First-principles data

rhombohedral ordered Zr0.5Ti0.5N in #166 by MACE-MPA-0 (machine-learned potential) => formation energy from the elements -1.7 eV/atom
orthorhombic ZnSb in #61 by PET-OMat-S+D3(BJ) (machine-learned potential) => formation energy from the elements 0.0 eV/atom [experimental value: formation enthalpy = -3.6 kcal/mol (298 K)]
monoclinic ordered SnS1.5Se0.5 in #8, freestanding sheet, thickness 1 layer by PET-OMAD-S+D3(BJ) (machine-learned potential) => formation energy from the elements -0.4 eV/atom
trigonal Si3GeSn2 in #156 by r²SCAN => formation energy from the elements 0.2 eV/atom
orthorhombic titanium nickel germanide TiNiGe in #62 by GGA-PBEsol => formation energy from the elements -0.7 eV/atom
monoclinic HfWN2O2 in #7 by LAK (remark: doubtful: it includes the strain energy of another functional's geometry) => formation energy from the elements -2.0 eV/atom
Hf6Al2CN in C2/m by GGA-PBE (remark: doubtful: it includes the strain energy of another functional's geometry) => formation energy from the elements -0.8 eV/atom
monoclinic ordered Hf0.5Zr0.5O2 in #11 by MACE-MPA-0+D3(BJ) (machine-learned potential) => formation energy from the elements -3.7 eV/atom
MoW3S12 in P4 by rev-vdW-DF2 => formation energy from the elements -0.4 eV/atom
Ti2W3 in C2/m by rev-vdW-DF2 (remark: doubtful: it includes the strain energy of another functional's geometry) => formation energy from the elements -0.1 eV/atom
rhombohedral potassium copper bismuth oxide KCuBi2O6 in #155 by GGA-PBE => formation energy from the elements -0.8 eV/atom
rock-salt TiN in #225 by GGA-PBE => formation energy from the elements -1.7 eV/atom [experimental value: formation enthalpy = -336 kJ/mol (NaCl type, 298 K)]
orthorhombic CuSbS2 in #62 by DFT-LDA (remark: doubtful: it includes the strain energy of another functional's geometry) => formation energy from the elements -0.4 eV/atom [experimental value: formation enthalpy = -127 kJ/mol (at 298 K, by electromotive force measurements)]
orthorhombic MnSeO4 in #63 by GGA-PBE => formation energy from the elements -0.9 eV/atom
monoclinic magnesium tin oxide MgSnO2 in #11 by SevenNet-l3i5 (machine-learned potential) (remark: doubtful: it relaxed to a cell whose proportions differ from the given one's by over 8%) => formation energy from the elements -1.8 eV/atom
monoclinic magnesium cadmium zinc sulfide MgCdZn2S4 in #8 by r²SCAN => formation energy from the elements -1.1 eV/atom
rhombohedral lead bromide PbBr2 in #166 by PET-OMat-S (machine-learned potential) (remark: doubtful: it includes the strain energy of another functional's geometry) => formation energy from the elements -1.1 eV/atom [experimental value: PbBr2 (orthorhombic, Pnma): formation enthalpy = -278.7 kJ/mol (298 K)]
rhombohedral indium gallium selenide InGaSe3 in #160, freestanding sheet, thickness 1 layer by PBE+D3(BJ) => formation energy from the elements -0.5 eV/atom
monoclinic CoNiGeSi in #4 by SevenNet-l3i5 (machine-learned potential) => formation energy from the elements -0.4 eV/atom
rhombohedral gallium aluminum selenide GaAlSe3 in #161 by GGA-PBE => formation energy from the elements -0.6 eV/atom
orthorhombic PdSi by GGA-PBEsol => formation energy from the elements -0.6 eV/atom [experimental value: formation enthalpy = -57.8 kJ/mol]
C54-TiSi2 by SevenNet-0 (machine-learned potential) => formation energy from the elements -0.6 eV/atom [experimental value: formation enthalpy = -42.9 kcal/mol (orthorhombic)]
tetragonal yttrium scandium indium nitride YSc2InN4 in #119 by GGA-PBEsol => formation energy from the elements -1.4 eV/atom
Ga4TeSe2S in P3m1 by PET-OMat-S+D3(BJ) (machine-learned potential) => formation energy from the elements -0.5 eV/atom
monoclinic indium gallium aluminum phosphide InGa2Al3P6 in #8 by GGA-PBEsol (remark: doubtful: it includes the strain energy of another functional's geometry) => formation energy from the elements -0.4 eV/atom
WMoSe4 in C2/m by MACE-MPA-0+D3(BJ) (machine-learned potential) => formation energy from the elements -0.7 eV/atom
orthorhombic niobium molybdenum tungsten selenide NbMo2WSe8 in #25 by PET-OMAD-S (machine-learned potential) (remark: doubtful: it includes the strain energy of another functional's geometry) => formation energy from the elements -0.7 eV/atom
orthorhombic ordered Sn0.25Si0.75 in #42 by GGA-PBEsol => formation energy from the elements 0.2 eV/atom
LiGaS2 in Pmn21 by AM05 (remark: doubtful: it includes the strain energy of another functional's geometry) => formation energy from the elements -0.9 eV/atom
orthorhombic lanthanum aluminum oxide LaAlO3 in #74 by GGA-PBE => formation energy from the elements -3.3 eV/atom [experimental value: La2Al2O6 (R-3c): formation enthalpy = -3588 kJ/mol, or -3.7185 eV/atom (298 K)]
rhombohedral ordered Mg0.4Zn0.6S in #160 by PET-OMAD-S (machine-learned potential) => formation energy from the elements -1.1 eV/atom
monoclinic Zr4Ti2NbMoSi8 in #8 by GGA-PBE => formation energy from the elements -0.7 eV/atom